{"compound": "rock-salt PbS(110) slab", "system": "8.5 Å thick film", "method": "rSCAN", "electron affinity χ [eV]": 3.3, "experiment": "PbS (Fm-3m): electron affinity = 4.6 eV (300 K)"}
{"compound": "rhombohedral InSe", "space_group": "R3m", "system": "2D sheet, N = 2 layers", "method": "LAK", "electron affinity χ [eV]": 4.1, "experiment": "InSe (layered, R3m): electron affinity = 4.45 eV (few layers)"}
{"compound": "BiIr2NbS8", "space_group": "Pmn21", "system": "sheet, 2 layers", "method": "DFT-LDA", "remark": "doubtful", "electron affinity χ [eV]": 5.8}
{"compound": "monoclinic ordered In0.5Al0.5N(010) slab", "space_group": "Cm", "system": "8.3 Å thick film", "method": "HSE06@PBE", "electron affinity χ [eV]": 4.0}
{"compound": "rhombohedral ordered In0.5Ga0.5Se", "space_group": "R3m", "system": "2D sheet, N = 2 layers", "method": "HSE06 hybrid DFT", "remark": "doubtful", "electron affinity χ [eV]": 4.3}
{"compound": "rhombohedral ordered In0.8Ga0.2P0.2As0.8(11-20) slab", "space_group": "R3m", "system": "6.3 Å thick film", "method": "DFT (PBEsol)", "electron affinity χ [eV]": 4.6}
{"compound": "SiGe", "space_group": "R-3m", "system": "(10-10) surface, 4.6 Å film, hydrogen-capped", "method": "DFT (PBEsol)", "electron affinity χ [eV]": 3.1}
{"compound": "orthorhombic ordered Mg0.5Zn0.5O(010) slab", "space_group": "Pmc21", "system": "16.8 Å thick film", "method": "HSE06@PBE", "electron affinity χ [eV]": 3.2}
{"compound": "monoclinic SnSSe", "space_group": "Cm", "system": "2D sheet, N = 2 layers", "method": "HSE06 hybrid DFT", "remark": "doubtful", "electron affinity χ [eV]": 5.0}
{"compound": "AlN(11-20) slab", "system": "9.4 Å thick film", "method": "HSE06@PBE", "electron affinity χ [eV]": 2.5, "experiment": "AlN (wurtzite, P63mc): electron affinity = 1.9 eV (298 K)"}
{"compound": "β-GaSe", "space_group": "P63/mmc", "system": "sheet, 4 layers", "method": "PBE+D3(BJ)", "electron affinity χ [eV]": 4.1, "experiment": "GaSe (phase not stated): electron affinity = 3.35 eV"}
{"compound": "trigonal ZnSiN2(11-20) slab", "space_group": "P3m1", "system": "7.6 Å thick film", "method": "HSE06@PBE", "electron affinity χ [eV]": 3.7}
{"compound": "α-SnSe", "space_group": "Pnma", "system": "2D sheet, N = 3 layers", "method": "r2SCAN meta-GGA", "electron affinity χ [eV]": 3.6, "experiment": "SnSe (orthorhombic (GeS-type, Pnma)): electron affinity = 4.03 eV ((100) face, photoemission plus optical absorption)"}
{"compound": "rhombohedral ZnGeN2(11-20) slab", "space_group": "R3m", "system": "4.8 Å thick film", "method": "DFT (PBE)", "electron affinity χ [eV]": 5.0}
{"compound": "orthorhombic ordered In0.2Ga0.4Al0.4P(100) slab", "space_group": "Imm2", "system": "5.9 Å thick film", "method": "DFT (PBEsol)", "electron affinity χ [eV]": 5.1}
{"compound": "trigonal PbSiGe2(11-20) slab", "space_group": "P3m1", "system": "8.3 Å thick film", "method": "optB88-vdW", "electron affinity χ [eV]": 4.3}
{"compound": "GaS", "system": "2D sheet", "method": "HSE06 hybrid DFT", "electron affinity χ [eV]": 3.1}
{"compound": "hexagonal SrAuBi(11-20) slab", "space_group": "P63/mmc", "system": "9.8 Å thick film", "method": "DFT (PBE)", "electron affinity χ [eV]": 3.5}
{"compound": "rhombohedral ordered Cd0.5Hg0.5S(11-20) slab", "space_group": "R3m", "system": "8.4 Å thick film", "method": "HSE06 hybrid DFT", "electron affinity χ [eV]": 4.4}
{"compound": "rhombohedral ScHgGaO4(11-20) slab", "space_group": "R3m", "system": "5.0 Å thick film", "method": "DFT (PBEsol)", "electron affinity χ [eV]": 4.3}
{"compound": "rock-salt NaF(001) slab", "system": "4.5 Å thick film", "method": "HSE06@PBE", "electron affinity χ [eV]": 0.9}
{"compound": "orthorhombic AlTaO4(010) slab", "space_group": "Pbcn", "system": "16.9 Å thick film", "method": "PBE0@PBE", "electron affinity χ [eV]": 2.8}
{"compound": "cubic Ba2YNbO6(110) slab", "space_group": "Fm-3m", "system": "11.9 Å thick film", "method": "WC", "electron affinity χ [eV]": 2.2}
{"compound": "monoclinic Y2HfSiO7(010) slab", "space_group": "Cm", "system": "4.6 Å thick film", "method": "HSE06@PBE", "electron affinity χ [eV]": 1.3}
{"compound": "BiSbSeTe2", "system": "V_Se^{×} center in a sheet, periodic cell with 35 atoms", "method": "HSE06 hybrid DFT", "remark": "doubtful", "electron affinity χ [eV]": 4.1}
{"compound": "tetragonal ZrO2(100) slab", "system": "9.1 Å thick film", "method": "HSE03", "electron affinity χ [eV]": 1.8, "experiment": "ZrO2 (phase not stated): electron affinity = 2.4 eV"}
{"compound": "LiMgN", "system": "(101) film, about 12 Å thick, with Cu for the outermost Li", "method": "HSE06 hybrid DFT", "electron affinity χ [eV]": 2.0}
{"compound": "Si", "space_group": "Ia-3", "system": "(110) surface, 9.4 Å film, hydrogen-capped", "method": "DFT-LDA", "electron affinity χ [eV]": 4.1}
{"compound": "9R-ZnS(11-20) slab", "system": "7.7 Å thick film", "method": "DFT-LDA", "electron affinity χ [eV]": 3.5, "experiment": "ZnS (zincblende, F-43m): electron affinity = 3.9 eV"}
{"compound": "rhombohedral ordered In0.2Al0.8P0.4As0.6(11-20) slab", "space_group": "R3m", "system": "4.0 Å thick film", "method": "DFT (PBE)", "electron affinity χ [eV]": 3.8}
{"compound": "trigonal YScInN3(11-20) slab", "space_group": "P3m1", "system": "6.7 Å thick film", "method": "DFT (PBE)", "electron affinity χ [eV]": 2.9}
{"compound": "quartz-type GeO2(0001) slab", "system": "9.4 Å thick film", "method": "DFT-LDA", "electron affinity χ [eV]": 5.4}